Simulation summary

Measurements on Co2MnSi (Fm-3m) find a saturation moment per atom of 1.268 μB (L2_1 full Heusler, 4 K, neutron diffraction). At the DFT-HSE06 level, Heusler Co2MnSi (No. 225) shows a magnetization M of 1.26 μB/atom.
At the optB86b-vdW level, Nb2W2GeSi7 (No. 99) shows a density of states within about 0.4 eV of the Fermi energy of 0.259 states/eV per atom.
At the DFT-PBEsol level, Ca2CuPt3 (R-3m) shows a bulk modulus B of 132 GPa.
According to HISS, FeCo2Pt (P4/mmm) (remark: doubtful: it relaxed to a cell whose proportions differ from the given one's by over 8%) has a lowest ω_opt(Γ) (< 0 if imaginary) of 136.3 cm⁻¹.
According to SG4, PdPtTi (No. 129) has a calculated Eg of 0.00 eV.
At the DFT (LDA) level, ZrRhPdAg (Pmmm) shows a calculated Eg of 0.00 eV.
According to r2SCAN+D3(BJ), AlBr2I (P-1) (at 2 GPa) has a unit cell dimension a of 6.568 Å, a unit cell dimension b of 7.289 Å, a lattice constant c of 6.889 Å, a crystallographic density Dx of 4.192 g/cc, an average nearest-neighbor distance ⟨dNN⟩ of 2.332 Å and a minimum first-shell coordination distance d_min of I of 2.464 Å.
At the HLE17 level, AuInSb2 (No. 115) (on the lattice of InGaSb2) shows a density of states within about 0.2 eV of the Fermi energy of 0.605 states/eV per atom.
At the DFT-r2SCAN level, LaSc2Ga3 (P4/mmm) (+1.6% biaxial strain in the (001) plane, other dimensions held) (remark: without LO-TO splitting) shows a highest Γ-point phonon frequency of 221 cm⁻¹.
According to optB88-vdW, TeBr3 (No. 8) (at 1.5 GPa) has a calculated Eg (direct) of 1.652 eV.
At the HSE12s level, SrAuZnSi2 (I-4m2) (remark: without LO-TO splitting) shows a highest Γ-point phonon frequency of 407 cm⁻¹.
At the DFT-PBEsol level, RbCsNa2SeS (Imm2) (remark: without LO-TO splitting) shows a highest Γ-point phonon frequency of 216 cm⁻¹.
According to DFT (LDA), Al4PAs2Sb (No. 111) has a stiffness matrix element C13 of 55.35 GPa, a stiffness matrix element C33 of 109.0 GPa, a stiffness matrix element C44 of 50.57 GPa, a polycrystalline Poisson's ratio ν (Hill average) of 0.273, a Vickers hardness (empirical model) of 5.901 GPa and an aggregate compressional wave velocity VP of 5.835 km s⁻¹.
At the DFT-r2SCAN level, LaZnAl (Ima2) shows a unit cell dimension a of 4.711 Å, a unit cell dimension b of 7.591 Å, a lattice constant c of 7.744 Å, a crystallographic density Dx of 5.547 g/cc and an average nearest-neighbor distance ⟨dNN⟩ of 2.821 Å.
At the DFT-HSE06 level, Y2CS (No. 166) shows a cell volume per atom of 18.9 Å³ per atom.
At the DFT-PBEsol level, Pb2FeNbO6 (P4/mmm) (remark: doubtful) shows a lowest ω_opt(Γ) (< 0 if imaginary) of -35.94 cm⁻¹.
According to DFT-PBEsol, LaRh2B2C (I4/mmm) has a cell volume per atom of 12.7 Å³ per atom.
At the DFT-PBEsol level, dimolybdenum nitride (Mo2N) (No. 166) shows a lowest ω_opt(Γ) (< 0 if imaginary) of 140.4 cm⁻¹.
According to mBEEF, ScAlB4 (P6/mmm) (2 + 2 superlattice) has a density of states within about 0.4 eV of the Fermi energy of 0.176 states/eV per atom.
At the DFT (LDA) level, B2NP (No. 115) (-1.2% biaxial strain in the (110) plane) shows an E_strained − E_unstrained of 4.369 meV per atom and an average in-plane stress (tensile positive) of -7.114 GPa.
According to DFT-PBEsol, Ta2NbIr (Fm-3m) has a cell volume per atom of 16.4 Å³ per atom.
According to DFT-PBEsol, PbZrO4 (No. 65) has a lowest ω_opt(Γ) (< 0 if imaginary) of 97.96 cm⁻¹.
At the DFT-r2SCAN level, Rb2InLaI6 (R3) (at 1 GPa) shows a lowest ω_opt(Γ) (< 0 if imaginary) of 25.80 cm⁻¹.
According to DFT (LDA), SrBaNF (No. 160) has a cell volume per atom of 19.3 Å³ per atom.
According to EAM (force field), AlAu2Zr (No. 194) has a bulk modulus B of 96 GPa.
At the DFT-PBEsol level, oxide argyrodite Li6PO5Br (remark: without LO-TO splitting) shows a highest Γ-point phonon frequency of 1004 cm⁻¹.
According to DFT-HSE06, GeHfO4 (No. 65) has a calculated Eg (direct) of 3.392 eV.
At the HISS level, HfNbCN (Pmma) shows a density of states within about 0.2 eV of the Fermi energy of 0.188 states/eV per atom.
At the DFT (LDA) level, BaPdCuAl (R3m) shows a density of states within about 0.2 eV of the Fermi energy of 0.595 states/eV per atom and a mean Fermi speed of 4.988 10⁵ m/s.
At the DFT (LDA) level, BiCoS (No. 31) shows a Debye temperature from elastic constants of 336.6 K.
At the PET-MAD-S 1.6 (machine-learned potential) level, Al4P3Sb (No. 160) shows a lattice thermal conductivity (κxx + κyy + κzz)/3 at 300 K of 30.57 W/m-K, a lattice contribution to the thermal conductivity normal to the c axis at 300 K of 40.18 W/m-K and a Tr(κL)/3 at 300 K with zero isotopic mass variance of 30.81 W/m-K.
At the DFT-PBEsol level, Co3PtSr2 (No. 166) shows a polycrystalline transverse sound velocity of 1.988 km s⁻¹ and a Debye temperature from elastic constants of 257.4 K.